DFT results

Hg<sub>2</sub>GeTe<sub>4</sub> in I-4; DFT (PBEsol) (remark: doubtful: the gap is so narrow that the bands may be crossed or inverted); calculated bandgap energy: 0.02 eV; vs expt.: band gap = 0.4 eV (polycrystal, Goldsmid-Sharp estimate from the measured Seebeck maximum)
2H-SiGe; DFT (PBEsol); ΔE relative to the ZB phase: 11.08 meV atom⁻¹
Y<sub>2</sub>Fe<sub>4</sub>Si<sub>3</sub>Ge in Amm2, ε<sub>biax</sub> = +2.4% in the (001) plane; DFT (PBEsol); volume: 15.1 Å^3/atom
NbRh in P4/mmm, strained +3.6% in shear between [100] and [001]; SCAN; density of states within about 0.2 eV of the Fermi energy: 0.774 states/eV per atom; Fermi-surface average of v<sub>F</sub>: 6.342 10⁵ m/s; ΔE vs. the undeformed cell: 6.398 meV atom⁻¹; shear stress τ: 3.658 GPa
Cu<sub>2</sub>CdSiS<sub>3</sub>Se in Cm; MACE-MPA-0 (machine-learned potential); ΔE<sub>f</sub>: -0.48 eV/atom
Sr<sub>3</sub>Sc<sub>2</sub>O<sub>6</sub> in I4/mmm; vdW-DF3-opt1; volume: 14.8 Å^3/atom
Ti3S2Te4 in P3m1; r2SCAN+rVV10; K<sub>0</sub>: 32 GPa
InHOS in P2<sub>1</sub>/m; DFT (PBEsol); ω<sub>max</sub>(Γ) of the simulation cell: 3180 cm^-1
RaAl<sub>2</sub>Br<sub>6</sub> in R3, keeping the RaGa<sub>2</sub>Br<sub>6</sub> lattice; r2SCAN+D3(BJ); frequency of the lowest Γ-point optical mode (negative values denote imaginary frequencies): 22.30 cm^-1
CrB-type YGe, ε<sub>biax</sub> = -1.6% in the (001) plane; HSE06 hybrid DFT; calculated bandgap energy: 0.00 eV; vs expt.: unstrained YGe (Cmcm): band gap = 0 eV (metallic, no gap)
Ag2CdVS2Te2 in Fmm2; r2SCAN meta-GGA; crystallographic density D<sub>x</sub>: 5.401 g/cc; mean nearest-neighbour (NN) spacing: 2.443 Å; a-axis lattice constant: 8.189 Å; lattice parameter b: 8.719 Å; c-axis lattice parameter: 12.03 Å; average nearest-neighbor distance at the 2-coordinate V site: 2.232 Å
Li10N3Br in P-6m2; MACE-MPA-0+D3(BJ) (machine-learned potential); volume: 12.3 Å^3/atom
hafnium germanate in Pmmm; r2SCAN meta-GGA; conduction-band effective mass: 0.31 mₑ
LiHg<sub>2</sub>AlSe<sub>4</sub> in I-4, ε<sub>biax</sub> = +3% in the (110) plane; DFT (PBEsol); volume: 26.4 Å^3/atom
Zr<sub>3</sub>Ti<sub>3</sub>Zn<sub>2</sub>Si in P-62m; r2SCAN+SOC; density of states within about 0.2 eV of the Fermi energy: 1.277 states/eV per atom
Ti<sub>2</sub>NbTa<sub>3</sub>N<sub>6</sub> in R3, keeping the Ti<sub>2</sub>NbMo<sub>3</sub>N<sub>6</sub> lattice; DFT (PBEsol); resistivity ρ at 300 K: 15.3 μΩ·cm
Sr<sub>2</sub>MgI<sub>6</sub> in C2/m; rVV10; K<sub>0</sub>: 15 GPa
MgCd<sub>4</sub>S<sub>5</sub> in R3m; HSE06 hybrid DFT; calculated bandgap energy: 2.35 eV
HgZn<sub>5</sub>S<sub>4</sub>Se<sub>2</sub> in P3m1; HSE12+SOC; calculated minimum direct energy gap: 2.199 eV
zirconium nickel tin in P6<sub>3</sub>mc, keeping the ZrPdSn lattice; AM05; density of states within about 0.2 eV of the Fermi energy: 0.262 states/eV per atom
Rb<sub>2</sub>NiBr<sub>5</sub> in I4mm; DFT (PBEsol); net magnetic moment μ: 0.12 Bohr magnetons per atom
Hf6N2O in P-31m; AM05; density of states within about 0.2 eV of the Fermi energy: 0.667 states/eV per atom
Mg<sub>8</sub>Cu<sub>2</sub>AlZn in P422; HSE06 hybrid DFT; ΔE<sub>f</sub>: -0.07 eV/atom
Mg<sub>3</sub>ZnTe<sub>4</sub> in P-43m; r2SCANh; volume: 32.3 Å^3/atom